Within r2SCAN+U+rVV10, MnV5Cl12 (P-3m1, no. 164) is found to have a formation energy of -1.62 eV/atom.
Cu9Be4AuSi4B2S20 (I-4, no. 82) was studied in r²SCAN, where its formation energy equals -0.63 eV/atom.
Pd2InSb (P4/mmm, no. 123) was studied in GGA-PBEsol, where its formation energy equals -0.38 eV/atom.
Within r2SCAN+rVV10, KTaSe2 (P63/mmc, no. 194) is found to have a formation energy of -1.10 eV/atom.
CsRbTi4V6O24 (R-3, no. 148) was studied in r2SCAN+U, where its formation energy equals -2.69 eV/atom.
Within r²SCAN, Li3Mn4CoNi4Si4 (P-43m, no. 215) is found to have a formation energy of -0.40 eV/atom.
Within r²SCAN, Mg2NiO3 (P-3m1, no. 164) is found to have a formation energy of -2.37 eV/atom.
CaZn2Ge2 (C2/m, no. 12) was studied in r²SCAN, where its formation energy equals -0.38 eV/atom.
Within HSE06, RuSeS (P213) is found to have a formation energy of -0.71 eV/atom.
CuAuWTe4 (I222, no. 23) was studied in r²SCAN, where its formation energy equals -0.07 eV/atom.
Mg2Ti3O8 (Pmn21, no. 31) was studied in r2SCANh, where its formation energy equals -3.26 eV/atom.
Experiment gives GaAs (F-43m) a formation enthalpy of -74.1 kJ/mol (zincblende, 298.15 K). cubic gallium arsenide was studied in HSE06+D3, where its formation energy equals -0.42 eV/atom.
Within r²SCAN, Ru2VGa (Fm-3m, no. 225) is found to have a formation energy of -0.55 eV/atom.
Within r2SCAN+U, K3CuO2 (Ibam, no. 72) is found to have a formation energy of -1.16 eV/atom.
Experimentally, BiTeI (P3m1) has a formation enthalpy of -82.58 kJ/mol (298 K, EMF data of Aliev and Babanly 2008). Within r2SCAN+rVV10, bismuth telluroiodide (BiTeI) (R-3m, no. 166) is found to have a formation energy of -0.41 eV/atom.
Within HSE06+D3, CuIn2Se3Cl (Cm, no. 8) is found to have a formation energy of -0.67 eV/atom.